{"formula": "orthorhombic CsLi2Bi", "sg": "Pmmn, No. 59", "xc": "HSEsol", "atomic volume [Å^3/atom]": 32.3}
{"formula": "orthorhombic KBS2", "sg": "Immm, No. 71", "xc": "r²SCAN+rVV10", "formation enthalpy [eV/atom]": -0.94}
{"formula": "CoFeSe4", "sg": "P2/m", "case": "no spin", "xc": "r2SCAN meta-GGA", "atomic volume [Å^3/atom]": 16.7}
{"formula": "monoclinic Eu2HfO5", "sg": "Cc, No. 9", "xc": "r2SCAN meta-GGA", "formation enthalpy [eV/atom]": -3.38}
{"formula": "monoclinic CuPd2F6", "sg": "P21/c, No. 14", "xc": "a study of an altermagnet's splitting in HSE06 (with r²SCAN's k-mesh correction)", "remark": "from a coarse k-mesh", "HSE06-calculated average altermagnetic (AM) splitting of opposite-spin bands [eV]": 0.067}
{"formula": "tetragonal Cu2MgSnS4", "sg": "I-42m, No. 121", "xc": "HSE06 hybrid DFT", "formation enthalpy [eV/atom]": -0.74}
{"formula": "rhombohedral TlPbF3", "sg": "R-3c, No. 167", "xc": "r²SCAN+rVV10", "atomic volume [Å^3/atom]": 20.1}
{"formula": "tetragonal Zn2SiS4", "sg": "I-42m, No. 121", "xc": "HSE06 hybrid DFT", "computed lowest direct bandgap [eV]": 4.47}
{"formula": "Sr2CrTaO6", "sg": "Fm-3m", "xc": "r²SCAN+U", "density [g/cm^3]": 6.81, "energy above the convex hull of competing phases [meV per atom]": -70}
{"formula": "Be2B3", "sg": "I-4", "xc": "DFT (PBE)", "density [g/cm^3]": 2.43, "energy above the convex hull of competing phases [meV per atom]": -10, "cohesive energy of the solid [eV/atom]": 5.27, "electronic density of states at the Fermi level N(E_F) [per eV per atom]": 0.08}
{"formula": "BaCuO2", "sg": "Pnma", "xc": "r2SCAN meta-GGA", "formation enthalpy [eV/atom]": -1.83}
{"formula": "rhombohedral KBiTe2", "sg": "R-3m, No. 166", "xc": "DFT (PBE)", "net spin moment [μ_B/atom]": 0.00}
{"formula": "SbAsP2", "sg": "P212121", "xc": "r²SCAN+rVV10", "atomic volume [Å^3/atom]": 23.8}
{"formula": "pyrargyrite (Ag3SbS3)", "xc": "r²SCAN, on the structure from HSE06, of the electrons alone, at long wavelengths", "n_r2SCAN": 2.698, "Δn (r2SCAN)": 0.222, "expt.": "refractive index = 3.1 (pyrargyrite, at 589 nm), size of the birefringence = 0.203 (pyrargyrite, at 589 nm)"}
{"formula": "tetragonal Rb2OsO2Cl4", "sg": "I4/mmm, No. 139", "xc": "r²SCAN+rVV10", "net spin moment [μ_B/atom]": 0.00}
{"formula": "hexagonal YCuIn", "sg": "P-62m, No. 189", "case": "non-spin-polarized", "xc": "r2SCAN meta-GGA", "formation enthalpy [eV/atom]": -0.50}
{"formula": "monoclinic Li2CrTi3O8", "sg": "P21/c, No. 14", "xc": "r²SCAN+U", "largest local moment [μ_B]": 2.39, "magnetic polarization J [T]": 0.16, "energetic preference for ferromagnetism over the lowest-lying alternative ordering [meV per magnetic atom]": 8}
{"formula": "tetragonal PaAuSi", "sg": "I41md, No. 109", "xc": "r2SCAN meta-GGA", "formation enthalpy [eV/atom]": -0.53}
{"formula": "YCu2", "sg": "P6/mmm", "xc": "r2SCAN meta-GGA", "formation enthalpy [eV/atom]": -0.24}
{"formula": "orthorhombic Y2ScB5", "sg": "Cmcm, No. 63", "xc": "DFT (PBE)", "shear modulus [GPa]": 98, "elastic modulus [GPa]": 227}
{"formula": "NaCl-type SrS", "xc": "HSE06 hybrid DFT", "formation enthalpy [eV/atom]": -2.33, "expt.": "formation enthalpy = -472.4 kJ/mol (298 K)"}
{"formula": "trigonal MnGaI", "sg": "P-3m1, No. 164", "xc": "r²SCAN+rVV10", "formation enthalpy [eV/atom]": -0.28}
{"formula": "CsNa2BO3", "sg": "Pmmn", "xc": "DFT (PBE)", "atomic volume [Å^3/atom]": 15.0, "expt.": "volume = 14.52 Å³/atom (diffraction)"}
{"formula": "Na2Mn3F12", "sg": "R3", "xc": "r²SCAN+U", "remark": "the magnetic order is undecided", "largest local moment [μ_B]": 4.15, "magnetic polarization J [T]": 0.26, "energetic preference for ferromagnetism over the lowest-lying alternative ordering [meV per magnetic atom]": -3.9}
{"formula": "trigonal LiMnSe2", "sg": "P3m1, No. 156", "xc": "r2SCAN meta-GGA", "atomic volume [Å^3/atom]": 24.0}
{"formula": "triclinic BaFe2(PO4)2", "sg": "P1, No. 1", "xc": "r²SCAN+U", "largest local moment [μ_B]": 3.47, "magnetic polarization J [T]": 0.00, "energetic preference for ferromagnetism over the lowest-lying alternative ordering [meV per magnetic atom]": -8, "expt.": "BaFe2(PO4)2 (R-3): ordered moment = 5 μB (for Fe, powder neutron diffraction)"}
{"formula": "trigonal NaTl3W2O8", "sg": "P-3m1, No. 164", "xc": "HSE06 hybrid DFT", "computed lowest direct bandgap [eV]": 4.83}
{"formula": "zinc blende BeTe", "xc": "r2SCAN meta-GGA", "atomic volume [Å^3/atom]": 22.7}
{"formula": "Na2PdCl6", "sg": "Fm-3m", "xc": "r²SCAN+rVV10", "formation enthalpy [eV/atom]": -1.25}
{"formula": "monoclinic NaAlH2", "sg": "C2/m, No. 12", "xc": "r2SCAN meta-GGA", "net spin moment [μ_B/atom]": 0.00}
{"formula": "cubic Ir2FeGa", "sg": "Fm-3m, No. 225", "xc": "DFT (PBE)", "computed energy band gap [eV]": 0.00}
{"formula": "trigonal HgPo", "sg": "P3121, No. 152", "xc": "r²SCAN+rVV10", "atomic volume [Å^3/atom]": 32.9, "expt.": "HgPo (Fm-3m): volume = 30.52 Å³/atom (diffraction)"}